r²SCAN run on bcc Sr finished: net spin moment = 0.00 Bohr magnetons per atom
diffusion Monte Carlo on cohesion (with LDA's fixed nodes) run on KNa2BP2 in I4/mmm finished: atomisation energy per atom calculated with diffusion QMC = 3.12 eV/atom
GGA-PBE run on EuIBr in Pnma finished: calculated direct band gap = 0.87 eV
r2SCAN+U run on BiFeO3 in Cc finished: maximum local magnetic moment = 3.77 μ_B, μ_0M = 0.00 T, magnetic energy difference ΔE = E_other − E_FM (lowest-energy other order) = -156 meV per magnetic atom [expt.: BiFeO3 (R3c): saturation magnetisation 0.0146 T (nanostructure, 300 K, weak ferromagnetism, nanocrystalline film, from hysteresis loop); BiFeO3 (perovskite, R3c): ordered moment 3.7 μB (for Fe, neutron diffraction)]
r2SCAN+U run on K2NiAlF6 in I4/mmm (remark: the magnetic order is undecided) finished: maximum local magnetic moment = 0.98 μ_B, μ_0M = 0.09 T, magnetic energy difference ΔE = E_other − E_FM (lowest-energy other order) = 0.0 meV per magnetic atom
r²SCAN run on MnFeVTe₃ in R3m finished: calculated E_g = 0.35 eV
GGA-PBE run on Er₃Pd₄Sn₄ in Immm finished: density ρ = 9.76 g/cc, energy above the convex hull of competing phases = 60 meV per atom, density of states at the Fermi energy = 0.68 per eV per atom
r2SCAN+rVV10 run on AlZrTe in P3̄m1 finished: atomic volume = 24.8 Å3/atom
G0W0 from r2SCAN run on Ac₂TiSeS₄ in P2₁, start: r²SCAN finished: minimum over k of E_c(k) − E_v(k) in r2SCAN-based G0W0 = 1.08 eV, minimum direct gap minus fundamental gap from G0W0 on top of r2SCAN = 0.00 eV
r²SCAN run on Fe₂VS₄ in P1̄ finished: net spin moment = 0.00 Bohr magnetons per atom
r2SCAN+rVV10 run on TlCaI₃ in Pm3̄m finished: heat of formation = -1.26 eV/atom
r²SCAN run on MnSc₂CrO₆ in P2₁/c finished: atomic volume = 10.2 Å3/atom
r2SCAN+rVV10 run on CsAuCd2P2 in C2/m finished: calculated E_g = 0.59 eV
GGA-PBE run on LaFeO₄ in Cmc2₁ finished: maximum local magnetic moment = 2.01 μ_B, μ_0M = 0.00 T, magnetic energy difference ΔE = E_other − E_FM (lowest-energy other order) = -20 meV per magnetic atom
r2SCAN+rVV10 run on MgV₄S₅ in P1̄ finished: heat of formation = -1.30 eV/atom
GGA-PBE run on LiFeCl₃ in P6₃/mmc finished: calculated E_g = 0.90 eV
r²SCAN run on Rb4Au9 in R-3m finished: density ρ = 10.32 g/cc, E_coh = 2.86 eV/atom, density of states at the Fermi energy = 0.284 per eV per atom
r2SCAN+rVV10 run on zinc-blende MnTe finished: density ρ = 4.91 g/cc, E_coh = 3.52 eV/atom [expt.: MnTe (P63/mmc): cohesive energy 585 kJ/mol (heats of formation); MnTe (hexagonal, P63/mmc): density 6 g/cm³ (298 K)]
r²SCAN run on Mn₂Co₂Zn in R3̄m finished: net spin moment = 2.07 Bohr magnetons per atom
r²SCAN run on MgSn₂As₂ in R3̄m finished: atomic volume = 24.1 Å3/atom
r2SCAN+rVV10 run on Ti₃Ni₃Sb₄ in I4̄3d finished: atomic volume = 17.3 Å3/atom
r²SCAN run on LiPdIrF₆ in P3̄1c finished: atomic volume = 12.0 Å3/atom
r²SCAN run on Ba in Im-3m finished: heat of formation = 0.00 eV/atom
r²SCAN run on TiWFe2B2 in P-62m, no spin finished: bulk modulus K = 279 GPa
r2SCAN+U run on K₂Co₃V₂O₈(OH)₂ in C2/m finished: atomic volume = 12.1 Å3/atom
GGA-PBE run on cubic Laves phase LaAl₂ in Fd3̄m finished: heat of formation = -0.49 eV/atom [expt.: formation enthalpy -0.52 eV/atom (298 K)]
r2SCAN+rVV10 run on Na₂Co₂O₅ in Ccc2 finished: net spin moment = 0.00 Bohr magnetons per atom
HSE run on K₃Na₂Se₄I in R3̄m finished: calculated E_g = 1.77 eV
GGA-PBE run on LiYFeH₆ in F4̄3m finished: net spin moment = 0.00 Bohr magnetons per atom
r²SCAN run on KSi₃O₅N in P2₁ finished: density ρ = 2.58 g/cc, energy above the convex hull of competing phases = 36 meV per atom, E_coh = 5.95 eV/atom
HSE run on KAg₂PS₄ in I4̄2m finished: calculated E_g = 2.23 eV [expt.: band gap 2.92 eV (powder, optical absorption edge)]
DD-RSH-CAM run on BeSiO3 in Aem2 finished: calculated excess of the smallest direct bandgap over the fundamental bandgap at the DD-RSH-CAM level = 0.19 eV